Simulation summary

crystal & symmetry & expt. & theory & magnetic moment [μ_B/atom] \\
\hline
Heusler MnCo2Ga & Fm-3m & saturation moment per atom 1.012 μB (L21 full Heusler (Cu2MnAl type), magnetometry) & DFT-PBE & 1.0 \\
intermetallic Cu$_{5}$Co$_{4}$Ni & P4/mmm & - & DFT-PBE & 0.6 \\